{"formula": "Pd9CuSn2", "sg": "P4/mmm", "case": "+2% uniaxial strain along [110]", "xc": "GGA-PBEsol", "density of states within about 0.4 eV of the Fermi level [states/eV per atom]": 0.790, "energy relative to the unstrained cell [meV/atom]": 1.973, "uniaxial stress, positive in tension [GPa]": 2.109}
{"formula": "Mg2Hg3S4Se", "sg": "I-4m2", "xc": "PET-OMat-S (machine-learned potential)", "volume [Å³/atom]": 26}
{"formula": "YSn3", "sg": "Cmcm", "case": "at 2 GPa", "xc": "HSE", "bulk modulus [GPa]": 71}
{"formula": "C16H11N3", "sg": "P-1", "case": "at 3 GPa", "xc": "r2SCAN+D3(BJ)", "volume [Å³/atom]": 8, "experimental value": "C16H11N3 (P-1) at ambient pressure: volume = 9.89 Å³/atom (293 K, diffraction)"}